Computed values

mTASK run on tetragonal zircon bismuth orthovanadate in I41/amd finished: calculated band gap = 3.34 eV
mBJ run on strontium platinum selenide (Sr2PtSe) in R-3m finished: calculated band gap = 1.70 eV
HISS run on Ga4PAsSb2 in Pmm2 finished: calculated band gap = 1.33 eV
DD-r²SCANH run on ZnTe (zinc telluride) in F-43m, +3% shear strain between [001] and [110] finished: calculated band gap = 2.39 eV [experiment: unstrained ZnTe (F-43m): band gap 2.2 eV (approximate)]
LDA (VWN) run on intermetallic Ti3Mo2 in R-3m finished: calculated band gap = 0.00 eV
AM05 run on scandium hafnium nitride (Sc3HfN4) in Cmmm finished: calculated band gap = 0.00 eV
HSE run on intermetallic Ba2MgAu in P3m1 finished: calculated band gap = 0.00 eV
TASK run on In2AlP2As in Cm finished: calculated band gap = 2.04 eV
DD-RSH-CAM run on calcium magnesium oxide (Ca3MgO4) in Cmmm, +0.8% uniaxial strain along [001] finished: calculated band gap = 7.31 eV
mBEEF run on lanthanum lutetium copper oxide (LaLuCu2O4) in P-3m1 finished: calculated band gap = 2.94 eV
AM05 run on cubic zinc dioxide, +3% biaxial strain in the (001) plane finished: calculated band gap = 2.14 eV [experiment: ZnO2 (Pa-3): band gap 4.6 eV (nanostructure, optical absorption)]
PBE0-1/3 run on magnesium indium aluminum telluride (MgInAlTe4) in I-4, +1% uniaxial strain along [100] finished: calculated band gap = 3.36 eV
LAK run on B2 PtAl finished: calculated band gap = 0.00 eV [experiment: PtAl (cubic chiral B20 (FeSi type), P213): band gap 0 eV (metallic, no gap)]
r²SCAN run on thallium vanadium selenide (Tl3VSe4) in I-43m, +1.5% biaxial strain in the (111) plane finished: calculated band gap = 1.77 eV
PBEsol0 run on CdAlSbSe in R3m, -3.6% biaxial strain in the (0001) plane finished: calculated band gap = 1.57 eV
WC run on intermetallic NbAuLi in Cmme, at 9 GPa finished: calculated band gap = 0.00 eV
HISS+SOC run on intermetallic Mg4RhAg in P4/mmm, at 3 GPa finished: calculated band gap = 0.00 eV
MGGAC run on barium copper germanide (BaCuGe2) in R-3m finished: calculated band gap = 0.00 eV
GLLB-SC run on lithium magnesium mercury fluoride (Li2MgHgF6) in R3, +1% uniaxial strain along [0001] finished: calculated band gap = 5.83 eV
SOGGA run on stannite Cu2ZnSiTe4 finished: calculated band gap = 0.22 eV [experiment: band gap 1.47 eV (stannite, 300 K, direct)]
HSE run on intermetallic TiAg in Pmma, -2.4% biaxial strain in the (010) plane finished: calculated band gap = 0.00 eV
HISS+SOC run on HfZrCSb in P63mc finished: calculated band gap = 0.00 eV
HSE run on Ce4Mn4SiGe3 in I4mm, at 5 GPa finished: calculated band gap = 0.00 eV
r²SCAN run on zinc-blende indium(III) phosphide, +3.6% shear strain between [110] and [001] finished: calculated band gap = 0.89 eV [experiment: unstrained InP (sphalerite, F-43m): band gap 1.35 eV (at Γ)]
PBEsol+DMFT run on B2 MnPd in Pm-3m, +1% biaxial strain in the (110) plane (remark: not the ground state) finished: calculated band gap = 0.00 eV [experiment: unstrained MnPd (P4/mmm): band gap 0 eV (metallic, no gap)]
GGA-PBEsol run on AlB2N3 in Cmc21, +3% biaxial strain in the (001) plane, other dimensions held finished: calculated band gap = 3.91 eV
BLYP run on Y3Ir2Zn in P4/mmm, on the lattice of Y3Ir2Au finished: calculated band gap = 0.00 eV
HSE12 run on antiperovskite Na3TeH finished: calculated band gap = 3.82 eV
HSE run on W3Zn2CdIn6 in Fmmm, on the lattice of W3Zn2CdAl6 finished: calculated band gap = 0.00 eV
evGW@r²SCAN run on RbLi2F3 in I4/mmm finished: calculated band gap = 12.72 eV
HSE run on molybdenum tungsten oxide (Mo3WO12) in Cm, +1.2% biaxial strain in the (001) plane finished: calculated band gap = 2.70 eV
HSE run on indium gallium sulfide (InGaS2) in P21/m, +0.8% biaxial strain in the (010) plane finished: calculated band gap = 1.57 eV